DFT results

[SevenNet-0 (machine-learned potential)] LaYRu2Si2 (lanthanum yttrium ruthenium silicide) (P4mm): Hill shear modulus = 27.30 GPa, Young's modulus (Voigt–Reuss–Hill average) = 71.57 GPa, single-crystal elastic constant C11 = 138.8 GPa, single-crystal elastic constant C12 = 70.03 GPa, single-crystal elastic constant C13 = 45.14 GPa, single-crystal elastic constant C33 = 55.03 GPa
[HSE06+D3(BJ)] W2Mo3S9Se (Cm), freestanding sheet, 1 ML: theoretical Eg^dir = 2.167 eV, hole conductivity effective mass (directional harmonic mean) = 0.438 m0
[HSE06 hybrid DFT] Mg-Pt-In compound MgPt2In (I4/mmm), (100) slab, 8.3-Å-thick slab (remark: doubtful: it includes the strain energy of another functional's geometry): E_surf = 1.24 J m⁻²
[r2SCAN meta-GGA] Sc4GeSe3 (I4/mmm), Sc_i⁰ defect, 32 atoms per supercell: average DOS within approximately ±0.4 eV of the Fermi level = 0.458 states/eV per atom
[r2SCAN meta-GGA] Pt2Co2SiGe (P4mm), Ga_Si defect, 1 out of 4: substitution energy = 0.54 eV
[r2SCAN meta-GGA] Ta2TiC3 (tantalum titanium carbide) (P-3m1), v_Ti⁰ defect, 48 atoms per supercell: average DOS within approximately ±0.4 eV of the Fermi level = 0.259 states/eV per atom
[DFT (PBEsol)] ScPd2Zn3 (P6/mmm), Pt substituting for Pd, 16.7% Pt: average DOS within approximately ±0.4 eV of the Fermi level = 0.547 states/eV per atom
[r²SCAN+rVV10] chalcopyrite MgSnSb2, Cu_Mg defect, 1 out of 10 (remark: doubtful: it includes the strain energy of another functional's geometry): substitution energy = 1.39 eV
[HISS] MgVO3 (magnesium vanadium oxide) (Cmcm), Ga_Mg defect, 1 out of 6: theoretical energy gap between occupied and unoccupied states = 2.841 eV, total spin magnetic moment of the cell = 7 μ_B, highest spin moment of any atom = 1.535 μ_B
[SevenNet-l3i5 (machine-learned potential)] BeCd2O3 (Cmc21): lowest zone-center optical phonon frequency (negative if imaginary) = 73.69 cm^-1
[PET-OMat-S (machine-learned potential)] Co-Cu-Al compound Co2CuAl2 (I4/mmm), Co_Al⁰ defect, 25-atom supercell, referenced to the pure elements: formation energy E_f = 0.85 eV
[HSE06 hybrid DFT] aluminium tetraoxycarbide (Al4CO4) (Cmc2_1): a-axis length = 5.733 Å, length of lattice vector b = 8.552 Å, cell length c = 9.097 Å; vs experimental value: a = 5.76, b = 8.537, c = 9.121 Å (diffraction, on the paper's own axes)
[HSE06 hybrid DFT] beta-Y2Si2O7 (C2/m), Ti substituting for Si, 1 in 6: substitution energy = -0.45 eV
[r2SCAN meta-GGA] LuVO4 (Cmcm), Ti substituting for V, 1 in 6: theoretical largest gap near EF = 3.385 eV, theoretical energy gap between occupied and unoccupied states = 0.000 eV; vs experimental value: undoped LuVO4 (I41/amd): band gap 3.76 eV (optical absorption)
[optPBE-vdW] NbReS2Te2 (Imm2) (remark: doubtful: it includes the strain energy of another functional's geometry): ΔHf = -0.60 eV atom⁻¹
[r²SCAN+D3(BJ)] Sc4ZrRh5 (P4/mmm), (110) surface, 9.1 Å film (remark: doubtful): average DOS within approximately ±0.2 eV of the Fermi level = 0.556 states/eV per atom
[MACE-MPA-0+D3(BJ) (machine-learned potential)] MgCd3Zn2S6 (magnesium cadmium zinc sulfide) (P31m): mean atomic volume = 22.7 A^3/atom
[r2SCAN meta-GGA] Pd5ZnP (palladium zinc phosphide) (P4/mmm), Pd_i⁰ defect, 28 atoms per supercell: max. displacement of host atoms = 0.155 Å
[HSE06+D3(BJ)] O1-nickel(IV) oxide (P-3m1), Ir_Ni defect, 1 out of 9 (remark: doubtful): theoretical largest gap near EF = 1.020 eV
[HSE06 hybrid DFT] MoRu2Co (P-6m2), (11-20) surface, 8.1 Å film: average DOS within approximately ±0.2 eV of the Fermi level = 0.487 states/eV per atom, spin polarization P close to the Fermi level = 0.45 %, highest spin moment of any atom = 2.344 μ_B
[DFT (PBEsol)] Nb6InS8 (niobium indium sulfide) (P3), In_S⁰ defect (site 4 of 4), 30-atom supercell, referenced to the pure elements: formation energy E_f = 3.48 eV
[r²SCAN+D3(BJ)] Ga8TaTe7 (gallium tantalum telluride) (P-3m1), pair in the far arrangement: average DOS within approximately ±0.4 eV of the Fermi level = 0.219 states/eV per atom, binding energy Eb of the defect pair (negative for attraction) = -3.432 eV
[HSE06 hybrid DFT] ScPdCu3Ni (R3m): average DOS within approximately ±0.4 eV of the Fermi level = 0.324 states/eV per atom
[PET-OMat-S (machine-learned potential)] SrNiCu2 (R3m): Hill shear modulus = 26.36 GPa, Young's modulus (Voigt–Reuss–Hill average) = 68.93 GPa, single-crystal elastic constant C11 = 140.6 GPa, single-crystal elastic constant C12 = 57.37 GPa, single-crystal elastic constant C13 = 21.20 GPa, single-crystal elastic constant C33 = 86.00 GPa
[DFT-LDA] Ti-Mo-Cu compound Ti3MoCu2 (P4/mmm), (110) slab, 4.4-Å-thick slab: electron work function = 4.54 eV
[MS-PBEl] TiCoAl (Cmcm), (010) surface, 10.4 Å film: average DOS within approximately ±0.2 eV of the Fermi level = 0.790 states/eV per atom
[rev-vdW-DF2] Sc2AsPS8 (P1): hole conductivity effective mass (directional harmonic mean) = 1.388 m0, ΔH_mix relative to ScPS4 (P-1) and ScAsS4 (P-1) = 2.713 meV per atom
[DFT (PBEsol)] Ni-Sn compound NiSn, thin film exposing the (11-20) face, thickness ≈ 14 Å: electron work function = 4.58 eV
[PET-OMat-S+D3(BJ) (machine-learned potential)] HfZr2TiS8 (hafnium zirconium titanium sulfide) (Cm), v_S⁰ defect (site 6 of 8), 24-atom supercell, referenced to the pure elements: formation energy E_f = 3.65 eV
[PET-OMAD-S (machine-learned potential)] Ba-Cu-Al compound BaCu2Al (R-3m), (10-10) slab, 12.3-Å-thick slab: E_surf = 1.02 J m⁻²
[HSE06 hybrid DFT] V6WO12 (R-3), (11-20) surface, 8.9 Å film: theoretical E_gap = 1.72 eV
[HISS] monoclinic lutetium(III) oxide, (100) slab, 17.9-Å-thick slab: electron affinity χ = 1.38 eV; vs experimental value: Lu2O3 (Ia-3): electron affinity 2 eV